Calculated properties

DFT (PBEsol) predicts that Ta substituting for W in WO3 [P212121] (1 in 8) (remark: doubtful) has a theoretical largest Eg near the Fermi energy of 1.440 eV. Measurements on WO3 (P21/c) find a band gap of 2.6 eV (n-type).
WC gives Pb2SO4F2 [C2/c, no. 15] a theoretical largest Eg near the Fermi energy of 3.573 eV and a theoretical HOMO-LUMO gap of 3.573 eV.
DFT (PBEsol) gives Ra2LuSbO6 [Fm-3m, no. 225] a theoretical largest Eg near the Fermi energy of 3.236 eV and a theoretical HOMO-LUMO gap of 3.236 eV.
TPSSh gives Cr3GaHfSe8 [R3m, no. 160] a theoretical largest Eg near the Fermi energy of 0.485 eV, a theoretical HOMO-LUMO gap of 0.485 eV and a maximum site-projected spin moment of 3.077 μB.
B1WC predicts that a Sb-on-In substitution (Sb_In) in CuAu-type CuInS2 (6.25% Sb) (remark: doubtful: the k-points may have missed a band edge, or a crossing of bands) has a theoretical largest Eg near the Fermi energy of 1.238 eV and a theoretical HOMO-LUMO gap of 1.238 eV. When undoped CuInS2 (I-42d) is measured, the band gap is 1.55 eV (bulk).
DD-r2SCANH predicts that a Sb-on-Ge substitution (Sb_Ge) in GeO2 [I-4, no. 82] (1 in 12) (remark: doubtful) has a theoretical largest Eg near the Fermi energy of 4.427 eV. As measured, undoped GeO2 (rutile, P42/mnm) has a band gap of 4.68 eV (10 K, optical absorption).
N12 gives BaP10 [Cmc21, no. 36] a theoretical largest Eg near the Fermi energy of 1.413 eV and a theoretical HOMO-LUMO gap of 1.413 eV.
HSEsol+SOC gives WMoSe4 [R3m, no. 160] a theoretical largest Eg near the Fermi energy of 1.307 eV and a theoretical HOMO-LUMO gap of 1.307 eV. Experimentally, Mo0.5W0.5Se2 (monolayer, P63/mmc) has an optical gap of 1.65 eV (monolayer, 12 K, photoluminescence).